rock-salt gallium nitride (space group Fm-3m, cubic), -4.5% biaxial strain parallel to (001) by HSE06@PBE (remark: doubtful: the step to a band edge, which was taken from another method's bands, may not hold here) -> calculated energy gap 1.36 eV [expt.: unstrained GaN (P63mc): band gap 3.34 eV]
KScPb2O6 (space group Amm2) by PBEsol -> calculated energy gap 0.00 eV
h-boron nitride (space group P63/mmc, hexagonal), -2.4% biaxial strain parallel to (0001) by optB88-vdW -> calculated energy gap 3.79 eV [expt.: unstrained BN (hexagonal, P63/mmc): band gap 5.95 eV (single crystal, direct, estimated from experiment)]
AlN (space group Fm-3m) by AM05 -> calculated energy gap 4.45 eV [expt.: AlN (wurtzite, P63mc): band gap 6.2 eV (298 K)]
HfMoN2 (space group P3m1), -1.6% biaxial strain in the (0001) plane by PBEsol -> calculated energy gap 0.00 eV
KInSn2O6 (space group P4/mmm, tetragonal), under an applied pressure of 5 GPa by r2SCAN -> calculated energy gap 0.48 eV
gallium(II) sulfide (space group R-3m, rhombohedral) by HSE06@PBE -> calculated energy gap 2.32 eV [expt.: GaS (3-layer polytype, R-3m): band gap 2.55 eV (film, room-temperature photoluminescence)]
Cs4LiAgV2O8 (space group Cm, monoclinic), -3% strain applied along the [100] axis by PBEsol -> calculated energy gap 3.10 eV
CuInSSe (space group Pmm2, orthorhombic), -2.25% strain applied along the [100] axis by PBE -> calculated energy gap 0.00 eV [expt.: unstrained CuInSSe (alloy, I-42d): band gap 1.2 eV]
Cu2GaAlO4 (space group P-3m1, trigonal), +1% biaxial strain parallel to (0001) by PBE0 -> calculated energy gap 3.38 eV [expt.: unstrained CuAl0.5Ga0.5O2 (alloy, R-3m): band gap 2.84 eV (optical absorption)]
B2NP (space group R3m), +0.75% biaxial strain in the (0001) plane by MS2 -> calculated energy gap 0.86 eV
rhombohedral LaAlO3 (space group R-3c) by HSE06 -> calculated energy gap 5.55 eV [expt.: band gap 5.6 eV (perovskite)]
TaRu3 (space group Pm-3m, cubic) by vdW-DF-C09 -> calculated energy gap 0.00 eV
lithium stannate (space group C2/c, monoclinic) by HSEsol -> calculated energy gap 4.03 eV
HgZnF4 (space group I41/amd, tetragonal) by PBE -> calculated energy gap 1.52 eV
ScBiAl2O6 (space group I-42m, tetragonal) by PBE -> calculated energy gap 2.78 eV